DFT results

## InSn7 (I-42m)
PET-OMAD-S (machine-learned potential) results
remark: without LO-TO splitting
highest Γ-point phonon frequency: 145 1/cm

## AuIn2 (Fm-3m), +1% biaxial strain in the (110) plane
LDA results
remark: without LO-TO splitting
highest Γ-point phonon frequency: 138 1/cm

## NaAg2TiF7 (Cm)
PET-MAD-S 1.6+D3(BJ) (machine-learned potential) results
highest phonon frequency at q = 0 for the cell used in the calculation: 548.6 1/cm

## indium sulfide (Pbcn)
evGW0@r2SCAN results
theoretical smallest direct gap: 1.472 eV
measured: In2S3 (β, tetragonal, spinel type, I41/amd): smallest direct gap 2.03 eV

## GaAl3P3N (Amm2)
HSE06 results
theoretical Eg: 0.30 eV

## KRbMg3GeP4 (P2)
PET-MAD-S 1.6 (machine-learned potential) results
Voigt–Reuss–Hill shear modulus: 16.28 GPa
Young's modulus (Voigt–Reuss–Hill average): 40.39 GPa
highest phonon frequency at q = 0 for the cell used in the calculation: 378.0 1/cm
energy relative to the composition-weighted average of Rb2Mg3GeP4 and K2Mg3GeP4 in their C222 forms: 0.537 meV/atom
Poisson's ratio from the Hill-averaged bulk and shear moduli: 0.240
longitudinal acoustic velocity (polycrystalline average): 4.292 km s⁻¹

## Ti3MoRu4 (Pmmm)
r2SCAN results
V/N: 14.5 Å³/atom

## potassium thioantimonite (R3m)
PBEsol results
Voigt–Reuss–Hill shear modulus: 4.25 GPa
Young's modulus (Voigt–Reuss–Hill average): 11.65 GPa
elastic tensor component C11: 19.74 GPa
elastic tensor component C12: 6.15 GPa
elastic tensor component C13: 15.74 GPa

## zinc-blende boron phosphide (F-43m), -3.6% biaxial strain in the (111) plane
PET-MAD-S 1.6 (machine-learned potential) results
energy difference ΔE with respect to the unstrained lattice: 45.89 meV/atom
mean in-plane normal stress in the tension-positive convention: -18.78 GPa

## Zr4PtCu (Cmmm)
MACE-MPA-0 (machine-learned potential) results
remark: without LO-TO splitting
highest Γ-point phonon frequency: 207 1/cm

## copper metasilicate (Pmma)
r2SCAN+D3(BJ) results
remark: not the ground state; without LO-TO splitting
highest Γ-point phonon frequency: 1093 1/cm

## PbHg2ZnS4 (R3m), on the lattice of CdHg2ZnS4
HSE06 results
theoretical Eg: 1.55 eV

## Zr2PdCu3Al2 (P3m1)
r2SCAN+SOC results
density of states within about 0.2 eV of the Fermi energy: 0.363 states/eV per atom

## Ta2NbMn3Co3Ga3 (Imm2)
LDA results
theoretical Eg: 0.00 eV

## BaNbP2O8 (C2/m), +1.5% uniaxial strain along [100]
HSE06 results
remark: doubtful: a missing or small moment may come from starting with too little spin, or none
density of states within about 0.4 eV of the Fermi energy: 0.168 states/eV per atom

## CrWSi4 (F222)
PBEsol+DMFT results
highest long-lived on-site d-electron moment in the paramagnetic (PM) phase: 0.106 μ_B
max. instantaneous d moment: 1.860 μ_B
quasi-particle mass in units of the bare band mass: 1.129

## Ti4C3Si (Pmm2)
PBEsol results
density of states within about 0.2 eV of the Fermi energy: 0.479 states/eV per atom

## Rb3AsO4 (P63)
HSE06 results
remark: without LO-TO splitting
highest Γ-point phonon frequency: 818 1/cm

## CsRb2Ir3S6 (Cm), -1% biaxial strain in the (001) plane
mBJ results
theoretical smallest direct gap: 2.088 eV

## cubic hafnium(IV) nitride (I-43d), -3% uniaxial strain along [110]
LC-ωPBE results
theoretical smallest direct gap: 6.691 eV
measured: unstrained Hf3N4 (cubic Th3P4 type, I-43d): band gap 1.8 eV (nearly direct; spectroscopy combined with theory, soft X-ray spectroscopy)

## LaPd2Al3 (P6/mmm)
rMS-RPBEl results
V/N: 18.7 Å³/atom
measured: volume 18.51 Å³/atom (diffraction)

## CsNaSe (P42/mmc)
r2SCAN results
V/N: 41.1 Å³/atom
measured: CsNaSe (P4/nmm): volume 33.56 Å³/atom (diffraction)

## SrO3 (Aea2)
mBJ results
directionally averaged hole effective mass (harmonic mean): 2.916 m_0

## MnFeSi8 (Cmmm)
HSE12 results
remark: doubtful
V/N: 14.3 Å³/atom